DFT results

With HSE06+D3(BJ), we obtain for orthorhombic RuNO2F6 (Cmmm) (remark: doubtful) a directionally averaged hole effective mass (harmonic mean) of 5.422 mₑ.

With GGA-PBEsol, we obtain for ZrTi2C (C2/m) a density of electronic states g(E) within roughly 0.4 eV on either side of the Fermi level of 0.936 states/eV per atom and a highest Γ-point phonon frequency of the simulation cell of 644.9 cm⁻¹.

Calculations on cubic Cu2Si (Fm-3m) with r2SCAN meta-GGA yield a volume of 13.7 Å³ per atom.

Calculations on tetragonal TiNbVBi (I4/mmm) (+1% biaxial strain in the (100) plane) with HISS yield a calculated bandgap of 0.00 eV.

With r2SCAN meta-GGA, we obtain for LuScAsTe (R3m) a density of 7.289 g/cc, a mean nearest-neighbor separation of 2.797 angstrom, a unit-cell edge length a of 3.987 angstrom, a c of 20.97 angstrom and an average distance from the Lu site to its 6 nearest neighbors of 2.949 angstrom.

Calculations on Sn2GeSi2 (R-3m) (+0.8% biaxial strain in the (0001) plane) with DFT-LDA yield a density of electronic states g(E) within roughly 0.2 eV on either side of the Fermi level of 0.132 states/eV per atom, an energy relative to the unstrained structure of 1.337 meV/atom and an average in-plane stress (tensile positive) of 0.999 GPa.

With LAK, we obtain for TiIrZn2 (F-43m) an enthalpy of formation of -0.49 eV atom⁻¹.

Calculations on tetragonal AgTl4AlSe8 (P-42m) with SevenNet-l3i5 (machine-learned potential) yield a lowest optical phonon frequency at Γ (imaginary shown as negative) of 26.26 cm⁻¹.

Calculations on rhombohedral VMoF6 (R-3) with HSE06 hybrid DFT yield an enthalpy of formation of -2.97 eV atom⁻¹.

Calculations on monoclinic MgHg4SSeTe3 (Cm) with GGA-PBEsol yield a lowest optical phonon frequency at Γ (imaginary shown as negative) of 18.01 cm⁻¹.

With DFT-LDA, we obtain for Cd5ZnSe3Te3 (P3m1) (remark: doubtful: the gap is so narrow that the bands may be crossed or inverted) a calculated bandgap of 0.10 eV.

In the lab, GaSe (P63/mmc) at ambient pressure shows a band gap of 2.0 eV. Calculations on beta-gallium selenide (at 0.5 GPa) with HSE06+D3(BJ) yield a calculated bandgap of 1.89 eV.

With rVV10, we obtain for ZrV2S4Se2 (P-3m1) a total magnetic moment per atom of 0.23 μ_B/atom.

With GW (G₀W₀@r²SCAN), we obtain for monoclinic ordered VI0.75Br1.25 (Cm) (remark: not the ground state; doubtful: the step to a band edge, which was taken from another method's bands, may not hold here) a calculated bandgap of 3.35 eV.

Calculations on tetragonal CuNb2Sb3 (P-4m2) (-1.5% uniaxial strain along [001]) with r2SCAN meta-GGA yield a lowest optical phonon frequency at Γ (imaginary shown as negative) of 91.31 cm⁻¹.

With r2SCAN meta-GGA, we obtain for monoclinic Ni2AgAl3 (P2/m) a density of electronic states g(E) within roughly 0.4 eV on either side of the Fermi level of 0.307 states/eV per atom and a highest Γ-point phonon frequency of the simulation cell of 350.9 cm⁻¹.